DFT results

La7LuCu16O32 in C2 / DFT-HSE06 / density: 6.71 g/cm³ / energy above competing phases: 14 meV/atom
SiTeS in P2_1/c / DFT-r2SCAN / bulk modulus: 9 GPa
TiV2Si6 in C222 / DFT-r2SCAN / volume: 13.0 Å³ per atom
Sc3SbSe2 in C2/c, (131) surface / DFT-PBEsol / work function: 3.54 eV
Ti5MoN6 in C2/m / DFT-r2SCAN / density: 6.07 g/cm³ / energy above competing phases: 33 meV/atom / cohesive energy: 6.49 eV/atom / states at Fermi level: 0.44 per eV per atom
TiGeO3 (0001) surface in R-3, against: CdTe / band alignment (HSE06, as a correction to r2SCAN) / barrier for electrons from CdTe by HSE06: 0.53 eV / barrier for holes from CdTe by HSE06: 0.01 eV / limiting barrier from CdTe by HSE06: 0.01 eV
AuInSe2 (001) surface in I-42m / r2SCAN+rVV10 / surface energy: 0.20 J/m²
Ra3Nb4O13 in C2/c / DFT-r2SCAN / volume: 20.2 Å³ per atom
Bi2TeS2 in R3m / r2SCAN+D3 / calculated excess of a free layer's least direct gap over its band gap: 0.14 eV / depth of a free layer's highest filled level below the vacuum's: 6.10 eV / step in the vacuum level across a free layer: 0.88 eV / calculated excess of a free layer's band gap over the crystal's: 0.40 eV / net moment of a free layer: 0 μB per nm²
BiAsS3 in Pna2_1 / DFT-r2SCAN / net moment: 0.00 μB per atom
CaSnGeO5 in C2/c, (100) surface / DFT-r2SCAN / ionization potential: 6.74 eV
magnesium telluride in F-43m / DFT-r2SCAN / volume: 33.8 Å³ per atom [measured: MgTe (P63mc): volume = 33.00 Å³/atom (diffraction)]
ordered Sc0.25Al0.75N in Cm / DFT-r2SCAN / density: 3.33 g/cm³ / energy above competing phases: 157 meV/atom / cohesive energy: 5.86 eV/atom
W5Mo4 in I4/mmm, (332) surface / DFT-r2SCAN / work function: 4.18 eV
aluminum sulfide in Cc / the study of doping limits (r2SCAN+rVV10, against HSE06's band edges) / n-type doping limit below the conduction-band bottom: -0.33 eV / p-type doping limit above the valence-band top: 0.28 eV
NaPrSe2 in R-3m, Al interstitial (Al(i)) / r2SCAN+rVV10 (remark: may include the filling of a band) / binding energy of one added Al atom: -3.35 eV / voltage for one added Al atom: -1.12 V
BaSrAg in Pbca / DFT-r2SCAN / density: 4.30 g/cm³ / cohesive energy: 2.40 eV/atom
Zr6Rh7Ga16 in Fm-3m / DFT-r2SCAN / calculated band gap: 0.00 eV
chalcopyrite GaSb0.5As0.5 / DD-r2SCANH with spin-orbit coupling / calculated band gap: 0.77 eV [measured: GaSb0.5As0.5 (alloy, F-43m): band gap = 0.81 eV]
CuAlTeS in Cc / DFT-HSE06 / calculated least direct gap: 2.50 eV / calculated band gap with spin-orbit coupling: 2.44 eV
In2Si2O7 in C2/m / DFT-HSE06 / calculated band gap: 4.76 eV
Hf5Ge2Si2 in Pnma / DFT-r2SCAN / net moment: 0.00 μB per atom
Ti2Co21B6 in Fm-3m / DFT-r2SCAN / volume: 9.8 Å³ per atom
PdSe2O5 in C2/c / r2SCAN+rVV10 / volume: 14.3 Å³ per atom [measured: volume = 14.49 Å³/atom (193 K, diffraction)]